Calculated properties

[HSE06] tetragonal Ruddlesden-Popper Hf2Sr3O7, at 6 GPa: calculated Eg (direct) = 5.508 eV
[GFN1-xTB (tight binding)] In4SbP3 (space group P-43m), +2.4% biaxial strain in the (001) plane: total energy per atom referenced to zero strain = 5.757 meV/atom, ⟨σ∥⟩ (tension positive) = 1.367 GPa
[MACE-MPA-0 (machine-learned potential)] rhombohedral Ru3NbO8 (space group R-3): bulk elastic modulus = 262 GPa
[PBE] trigonal ZnCdSeTe (space group P3m1) (remark: without LO-TO splitting): highest optical phonon frequency at Γ = 172 1/cm
[PBE] hexagonal AuLuGe (space group P6_3mc), [11-20] axis strained uniaxially by -0.75%: average volume per atom = 20.4 A^3/atom [measured: unstrained AuLuGe (P63mc): volume = 19.68 Å³/atom (diffraction)]
[MACE-MPA-0 (machine-learned potential)] monoclinic VTaO5 (space group Pm), at 6 GPa: average volume per atom = 12.5 A^3/atom [measured: VTaO5 (Pnma) at ambient pressure: volume = 16.19 Å³/atom (diffraction)]
[PBE] cubic TiSnBa2O6 (space group Fm-3m), (001) in-plane biaxial strain of +2%, no out-of-plane cell relaxation: average nearest-neighbor distance = 2.209 angstrom, shortest O–neighbor distance in the first coordination shell = 1.992 angstrom, distance from oxygen to the furthest atom in its first coordination sphere = 2.144 angstrom
[r²SCAN+rVV10] diopside (MgCaSi2O6): calculated Eg (direct) = 5.963 eV
[SevenNet-l3i5 (machine-learned potential)] monoclinic AlIn2ScN4 (space group Cm) (remark: without LO-TO splitting): highest optical phonon frequency at Γ = 624 1/cm
[PBEsol] magnetite (Fe3O4) (space group Fd-3m) (remark: doubtful): near-Fermi-level density of states (DOS, window half-width ≈ 0.4 eV) = 0.469 states/eV per atom
[PBEsol] orthorhombic Ni2Co3Fe5 (space group Cmmm), (001)-plane biaxial strain: -1%: distance from cobalt to the furthest atom in its first coordination sphere = 2.514 angstrom, perpendicular strain ε⊥ along the (001) normal = 1.556 %
[PET-OMat-S (machine-learned potential)] trigonal NiCo2Ta3Si3 (space group P3m1): average volume per atom = 15.2 A^3/atom